Within DD-r²SCANH, Hf substituting for Ti in TiSiC2 (Pmc21) (1 in 8) is found to have a calculated widest gap near the Fermi level of 1.189 eV and a calculated gap between filled and empty levels of 1.189 eV.
The neutral oxygen self-interstitial (O_{i}) in Ba3Ti2PbO9 (Amm2) (supercell of 30 atoms) was studied in r²SCAN+rVV10, where its calculated widest gap near the Fermi level equals 1.362 eV and its calculated gap between filled and empty levels equals 1.362 eV.
Within HSE06, a chlorine-on-bromine substitution (Cl_{Br}) in Y3O4Br (Cmcm) (substituted fraction x = 1/4) is found to have a calculated widest gap near the Fermi level of 5.802 eV and a calculated gap between filled and empty levels of 5.802 eV.
Within LDA, a bismuth-on-lead substitution (Bi_{Pb}) (site 2 of 3) in PbCdS2 (Cm) (dopant: Bi, 8.33%) is found to have a calculated widest gap near the Fermi level of 0.806 eV and a calculated gap between filled and empty levels of 0.000 eV.
Within HSE06, S substituting for O (site 2 of 8) in Sr3CaHf4O12 (Pm) (1 in 24) is found to have a calculated widest gap near the Fermi level of 5.251 eV and a calculated gap between filled and empty levels of 5.251 eV.
A barium-on-strontium substitution (Ba_{Sr}) (site 1 of 2) in Sr2Bi2O7 (Imma) (substituted fraction x = 1/8) was studied in PBEsol, where its calculated widest gap near the Fermi level equals 0.201 eV and its calculated gap between filled and empty levels equals 0.201 eV.
2H-YCuO2 was studied in HSE06, where its calculated widest gap near the Fermi level equals 3.963 eV and its calculated gap between filled and empty levels equals 3.963 eV. Experiment gives YCuO2 (phase not stated) an optical gap of 3.5 eV.
InAlP2 (Pmm2) was studied in HSE06, where its calculated widest gap near the Fermi level equals 2.163 eV and its calculated gap between filled and empty levels equals 2.163 eV. Experimentally, In0.5Al0.5P (zincblende random alloy, F-43m) has a smallest direct gap of 2.6 eV (film, low-temperature optical absorption).